optB86b-vdW gives cubic silicon hexaboride a formation energy of 0.4 eV per atom. In the lab, SiB6 (phase not stated) shows a formation enthalpy of -117 kJ/mol. rVV10 gives B19 PtMo a lattice constant a of 4.548 Å, a lattice constant b of 2.779 Å and a lattice constant c of 5.015 Å. When PtMo (Pmma) is measured, a = 4.475, b = 2.729, c = 4.914 Å (on the paper's own axes). DFT (LDA) gives paratellurite (tellurium(IV) oxide) a lattice constant a of 4.743 Å and a lattice constant c of 7.374 Å. Measurements on it find a = 4.81, c = 7.613 Å (paratellurite, tetragonal). DFT-PBE predicts that cubic V4GaS8 has a magnetic moment of 0.1 μB per atom. As measured, it has a saturation moment per atom of 0.062 μB. OFR2 gives Be [P63/mmc] a volume of 8 Å³ per atom. Measurements on it find a volume of 8.11 Å³/atom (diffraction). r2SCAN+D3 gives rock-salt sodium hydride a lattice constant a of 4.740 Å. When NaH (Fm-3m) is measured, a = 4.89 Å (rock salt). DFT-HSE06 gives MgO (magnesium monoxide) [Fm-3m, #225] (remark: of the electrons alone, at long wavelengths) a refractive index of 1.72 and a birefringence of 0.000. As measured, it has a refractive index of 1.7 (infrared material). optB86b-vdW gives cubic rubidium tetrahydridoborate [F-43m, #216] an elastic constant C33 of 37.9 GPa, an elastic constant C44 of 5.2 GPa and an elastic constant C66 of 5.2 GPa. vdW-DF2 gives NbCsB2O6 [Pmn21, #31] a volume of 15 Å³ per atom. As measured, NbCsB2O6 (Pmn21) has a volume of 14.58 Å³/atom (diffraction). revPBE+D3 gives FeBiBa2S5 [Pnma, #62] (remark: in its own antiferromagnetic order) a magnetic moment of 0.0 μB per atom. DFT-PBE gives beta-SrCN2 [R-3m] a formation energy of -0.8 eV per atom. Experiment gives SrCN2 (phase not stated) a formation enthalpy of -72.5 kcal/mol (298 K). HSEsol gives CdI2-type germanium(II) iodide a calculated least direct gap of 2.61 eV. As measured, it has a band gap of 2.59 eV (optical measurement). r2SCAN+rVV10 predicts that Tl2Cd2(SO4)3 (dithallium dicadmium sulfate) [P213, #198] has an isotropic shear modulus of 22.5 GPa, an isotropic Young's modulus of 56.9 GPa, an isotropic Poisson's ratio of 0.265, an elastic constant C11 of 71.5 GPa, an elastic constant C12 of 24.8 GPa and an elastic constant C13 of 24.8 GPa. In the lab, it shows a C11 of 78 GPa (I (cubic), single crystal, Brillouin scattering) and a C12 of 30.6 GPa (I (cubic), single crystal, Brillouin scattering). BLYP predicts that EuVO4 [I41/amd] has a volume of 15 Å³ per atom. DFT-r2SCAN predicts that A15 IrTi3 [Pm-3n, #223] has a cohesive energy of 5.91 eV per atom. B3LYP predicts that SbAs (antimony arsenide) [R3m, #160] (remark: it relaxed far from the starting structure) has a calculated least direct gap of 2.57 eV.